Computed values

Compound	Space group	Case	Functional	Remark	Mean atomic volume [A^3/atom]	experiment
CoNi2Ta	P4/mmm	-	BLYP	-	12.7	-
Mg2O4Ti	Imma	-	rigid-ion Morse (force field)	-	11.0	-
Co2Lu2Mg3Y2	C2/m	C2/m atomic arrangement with 75% mixed pairs	DFT (PBEsol)	-	22.3	-
NaIn2GaI4	P2/m	-	DFT-LDA	-	34.2	-
Ge2PbSi5	Pmm2	external pressure of 4 GPa	GFN1-xTB (tight binding)	-	23.5	-
CCrN2V2	I4/mmm	-	PET-OMat-S (machine-learned potential)	not the ground state	8.7	-
pyrite-type O2Si	-	-	AM05	-	7.3	O2Si (P3221): volume 12.57 Å³/atom (diffraction)
cation-ordered rock salt Li3NbO4	-	-	HSE06 hybrid DFT	-	9.2	volume 9.30 Å³/atom (295 K, diffraction)
Ag2O3Si	P212121	uniaxially strained by +1.6% along [010]	MACE-MPA-0+D3(BJ) (machine-learned potential)	-	13.7	unstrained Ag2O3Si (P212121): volume 13.35 Å³/atom (diffraction)
TlSe-type InTe2Tl	-	ε_biax = -2% in the (100) plane	DFT (PBEsol)	-	30.7	unstrained InTe2Tl (I4/mcm): volume 32.28 Å³/atom (diffraction)
CoRhScSi2	C2	-	DFT (PBEsol)	doubtful: it relaxed to a cell whose proportions differ from the given one's by over 8%	14.3	-
calcite-type AlBO3	R-3c	-	MACE-MPA-0 (machine-learned potential)	-	8.2	volume 7.91 Å³/atom (diffraction)
In3MnNi2	P4/mmm	external pressure of 1.5 GPa	HSE06 hybrid DFT	-	16.4	-
MoNb4Ta2	C2/m	-	PET-OMat-S (machine-learned potential)	-	17.9	-
CaSe2	C2/c	-	Hartree-Fock	-	29.8	-
CdCsF6NiRb	F-43m	antiferromagnetic order between adjacent (111) planes	r2SCAN meta-GGA	-	15.6	-
CoPtTaZn	F-43m	-	r2SCAN meta-GGA	not the ground state	14.6	-
Li4SiGeS6	Cm	-1.5% biaxial strain in the (001) plane	vdW-DF-cx	-	19.7	-
Nb4RhCu	Cmmm	-	PET-MAD-S 1.6 (machine-learned potential)	-	16.5	-
CoFeSi	P63/mmc	-	r2SCAN meta-GGA	doubtful	11.1	-
CoFeMn2	Imm2	-	MEAM (force field)	-	11.7	-
CuAl2-type FeGe2	-	-	r2SCAN meta-GGA	doubtful	14.3	-
MoPt3	P63/mmc	-	DFT (PBEsol)	-	15.0	-
FeRh	I41/amd	-	DFT (PBEsol)	-	12.6	FeRh (Pm-3m): volume 13.41 Å³/atom (diffraction)
Al4CuNiRu2	P4mm	-	mBEEF	-	12.7	-
BaLuAgS3	Cmcm	-0.5% biaxial strain in the (001) plane	MACE-MPA-0+D3(BJ) (machine-learned potential)	-	22.7	-
AuFeGa2Rh4	P4/mmm	ε_biax = -1.5% in the (001) plane	DFT-LDA	-	13.4	-
ordered Ba0.5Sr0.5ZnSn	P-3m1	ε_biax = -1.6% in the (0001) plane	MACE-MPA-0 (machine-learned potential)	-	29.8	-
Al11Ti5	P4mm	uniaxially strained by +1.2% along [110]	BEEF-vdW	-	16.0	-
Co2Cu4Pt	Imm2	-	r2SCAN meta-GGA	-	12.1	-
FePd8	I4/mmm	ferromagnetic	DFT (PBEsol)	-	14.3	-
rhombohedral BaTiO3	R3m	-	vdW-DF-C09	-	12.7	volume 12.84 Å³/atom (diffraction)